[MACE-MPA-0 (machine-learned potential)] ordered Hf0.5Ti0.5O2 (No. 119), +2.4% (001) biaxial strain: atomic volume = 13.3 Å^3/atom
[PBEsol] ZrSSe, two-dimensional (2D) nanosheet: directionally averaged hole effective mass (harmonic mean) = 0.190 m_0
[PBEsol] alpha-Sc (remark: without LO-TO splitting): highest Γ-point phonon frequency = 235 1/cm [measured: highest zone-centre phonon 230.5 cm⁻¹ (inelastic neutron scattering)]
[r²SCAN] Sn3CdO4, two-dimensional (2D) nanosheet (remark: doubtful): electron affinity χ = 2.57 eV